DFT results

* HfZr2Ti2O10 (space group #166): MACE-MPA-0 (machine-learned potential) (remark: without LO-TO splitting) ω_max(Γ) 654 cm⁻¹
* InScN2 (space group #160), in the unit cell of InGaN2: DFT-PBEsol mean nearest-neighbour (NN) spacing 2.039 Å, average distance from the Sc site to its 4 nearest neighbors 2.029 Å
* TaMoCo4 (space group P-6m2): DFT-PBE (remark: doubtful: it includes the strain energy of another functional's geometry) enthalpy of formation -0.09 eV per atom
* Ag2TeO3 (space group #12): DFT-PBE average electron effective mass 0.84 m_e
* Sn2GeSiO8 (space group #65): GW (G0W0 from PBE) calculated VBM–CBM gap 3.21 eV
* NbSi7C4Ge4 (space group #156): DFT-PBEsol calculated VBM–CBM gap 0.00 eV
* cubic CsPbBr3 (space group #221), uniaxially strained by +1.6% along [111]: DFT-PBE hole effective mass (harmonic mean over directions) 0.182 m_e, energy relative to the unstrained structure 0.402 meV atom⁻¹, stress along the uniaxial loading direction (positive for tension) 0.186 GPa; vs experimental value: unstrained CsPbBr3 (Pnma): hole mass 0.26 m_e (angle-resolved photoelectron spectroscopy)
* BeIn2P2S (space group P-6m2): SevenNet-0 (machine-learned potential) cell volume per atom 23.1 Å³/atom